{"formula": "trigonal SrPuRuO6", "sg": "P-31c", "xc": "r²SCAN shifted to the HSE06 gap", "long-wavelength index of refraction": 2.29, "clamped-ion dielectric permittivity ε(∞)": 5.25, "n at 589 nm": 2.51, "long-wavelength birefringence": 0.380, "birefringence Δn at 589 nm": 0.570, "direct absorption onset at α = 1 μm⁻¹ [eV]": 2.56}
{"formula": "monoclinic Ge3Cl5F", "sg": "Cm", "xc": "r²SCAN+rVV10", "enthalpy of formation [eV atom⁻¹]": -1.10}
{"formula": "rhombohedral ZrHSCl", "sg": "R3m", "xc": "r²SCAN+rVV10", "energy separation between the two highest valence bands [eV]": 1.18}
{"formula": "rhombohedral Zr3SbSe8", "sg": "R-3m", "xc": "r²SCAN+rVV10", "reflection dip wavelength λ_dip [nm]": 400, "R at the reflectance dip [%]": 24}
{"formula": "Na2Mo2O7", "sg": "Cmce", "xc": "DFT (r2SCAN)", "K/G": 1.90, "longitudinal speed of sound [km/s]": 4.82, "transverse speed of sound [km/s]": 2.68, "mean sound speed [km/s]": 2.99, "Debye temperature [K]": 367, "minimum phonon thermal conductivity [W/m·K]": 0.96}
{"formula": "tetragonal ScMgTi2N", "sg": "P4/mmm", "xc": "DFT (r2SCAN)", "unscreened Drude plasma frequency ħω_p [eV]": 2.47, "position of the lowest plasmon resonance [eV]": 8.97, "solar absorptivity of the opaque material [%]": 48, "light transmittance τ_v of a 10 nm layer [%]": 28, "⟨ε_2^inter⟩ (800–2500 nm)": 27}
{"formula": "orthorhombic Zr4Ru3Rh", "sg": "Pmmm", "xc": "DFT (r2SCAN)", "⟨ε_2^inter⟩ (800–2500 nm)": 34}
{"formula": "rhombohedral La2NS", "sg": "R-3m", "xc": "DFT (r2SCAN)", "average QTAIM charge of La [e]": 1.66, "average QTAIM charge of N [e]": -1.87, "average QTAIM charge of S [e]": -1.44}
{"formula": "monoclinic DyP5", "sg": "P21/m", "xc": "DFT (r2SCAN)", "rigidity modulus [GPa]": 47.0, "elastic modulus (E) [GPa]": 116, "Poisson ratio": 0.23, "density [g cm⁻³]": 4.32, "bulk modulus under hydrostatic loading [GPa]": 68.7, "A^U": 0.40}
{"formula": "matlockite-type CaBrF", "xc": "r²SCAN+rVV10", "E_hull [meV atom⁻¹]": 0.0, "E_coh [eV atom⁻¹]": 4.86, "density [g cm⁻³]": 3.89}
{"formula": "cubic NiCuSb", "sg": "F-43m", "xc": "DFT (r2SCAN)", "enthalpy of formation [eV atom⁻¹]": -0.10}
{"formula": "LaMg2Al9", "sg": "R-3m", "xc": "DFT (r2SCAN)", "⟨ε_2^inter⟩ (800–2500 nm)": 79}
{"formula": "CsAuSe2S", "sg": "C2/c", "xc": "r²SCAN+rVV10", "E_hull [meV atom⁻¹]": 30, "E_coh [eV atom⁻¹]": 3.16, "density [g cm⁻³]": 5.73, "SOC-corrected formation energy [eV atom⁻¹]": -0.539}
{"formula": "Fr2LuAgBr6", "sg": "Fm-3m", "xc": "r²SCAN+rVV10", "E_hull [meV atom⁻¹]": 0.0, "density [g cm⁻³]": 5.86, "SOC-corrected formation energy [eV atom⁻¹]": -1.775}
{"formula": "CaGeIrO6", "sg": "P-31c", "xc": "DFT (r2SCAN)", "maximum spin moment within an atomic sphere [μ_B]": 1.07}
{"formula": "orthorhombic Sr3Ni4Sn4", "sg": "Immm", "xc": "DFT (r2SCAN)", "unscreened Drude plasma frequency ħω_p [eV]": 3.45, "lowest principal unscreened plasma frequency [eV]": 2.18, "position of the lowest plasmon resonance [eV]": 12.10, "LSPR quality factor −ε′/ε″ (λ = 633 nm)": 0.21, "solar absorptivity of the opaque material [%]": 44, "light transmittance τ_v of a 10 nm layer [%]": 40}
{"formula": "CePd2Ga2", "sg": "P4/nmm", "xc": "DFT (r2SCAN)", "V/N [Å³ per atom]": 19.3}
{"formula": "tetragonal U2Co2Sn", "sg": "P4/mbm", "xc": "DFT (r2SCAN)", "V/N [Å³ per atom]": 18.7}
{"formula": "triclinic RbNpI2Br6", "sg": "P-1", "xc": "hybrid DFT (HSE06)", "calculated direct gap E_g^dir [eV]": 1.15}
{"formula": "monoclinic Co3Zn2Ge", "sg": "C2/m", "xc": "DFT (r2SCAN)", "elastic tensor component C11 [GPa]": 282, "elastic tensor component C12 [GPa]": 110, "elastic tensor component C13 [GPa]": 67.8, "elastic tensor component C22 [GPa]": 296, "elastic tensor component C23 [GPa]": 76.5, "elastic tensor component C33 [GPa]": 312}
{"formula": "monoclinic PbOs(PO4)2", "sg": "C2/m", "xc": "DFT (r2SCAN)", "average QTAIM charge of Pb [e]": 1.59, "average QTAIM charge of Os [e]": 2.19, "average QTAIM charge of P [e]": 3.87, "average QTAIM charge of O [e]": -1.44}
{"formula": "tetragonal BaSrCa2Sb2O", "sg": "I4mm", "xc": "r²SCAN+rVV10", "calculated direct gap E_g^dir [eV]": 0.94, "calculated band gap including spin-orbit coupling [eV]": 0.74}
{"formula": "orthorhombic BaAgGe2", "sg": "Cmcm", "xc": "DFT (r2SCAN)", "CIELAB lightness L*": 72, "CIE a*": 0.00, "CIE b*": 9, "CIELAB chroma": 9}
{"formula": "tetragonal ZrCo2RuB", "sg": "P4/mmm", "xc": "DFT (r2SCAN)", "incompressibility [GPa]": 206}
{"formula": "monoclinic C17H18N2O", "sg": "P21", "xc": "r²SCAN+rVV10", "mean C Bader volume [Å³]": 10.0, "mean H Bader volume [Å³]": 6.3, "mean O Bader volume [Å³]": 18.7, "mean N Bader volume [Å³]": 10.9}
{"formula": "tetragonal La2MgRh4Si3", "sg": "P-4m2", "xc": "DFT (r2SCAN)", "400–700 nm absorption cross section per volume of a sphere in water in the small-particle limit [μm²/μm³]": 17, "700–1350 nm absorption cross section per volume of a sphere in water in the small-particle limit [μm²/μm³]": 6.1}
{"formula": "tetragonal Fe2MnSi", "sg": "P4/mmm", "xc": "DFT (r2SCAN)", "real part of the dielectric constant at a wavelength of 633 nm": -3.6, "optical dielectric constant (imaginary part, 633 nm)": 27}
{"formula": "MgNi3Sn2", "sg": "P6/mmm", "xc": "DFT (r2SCAN)", "elastic tensor component C11 [GPa]": 143, "elastic tensor component C12 [GPa]": 83.0, "elastic tensor component C13 [GPa]": 80.0, "elastic tensor component C33 [GPa]": 267, "elastic tensor component C44 [GPa]": 50.9}
{"formula": "rhombohedral Na3In3VCl8", "sg": "R-3m", "xc": "r²SCAN + SOC", "magnetocrystalline anisotropy energy per unit volume [MJ/m³]": -0.0011, "magnetic anisotropy ΔE [meV per magnetic atom]": -0.0027, "magnetic polarization J (spin only) [T]": 0.09}
{"formula": "monoclinic Na2HoTmS4", "sg": "P2/m", "xc": "DFT (r2SCAN)", "enthalpy of formation [eV atom⁻¹]": -2.15}
{"formula": "monoclinic Cs4V2S7", "sg": "C2/m", "xc": "r²SCAN + SOC", "electronic band gap at the r2SCAN+SOC level [eV]": 1.42}
{"formula": "orthorhombic LaCrSb3", "sg": "Pbcm", "xc": "hybrid DFT (HSE06)", "calculated band gap E_g [eV]": 0.00, "experiment": "band gap = 0 eV (metallic, no gap)"}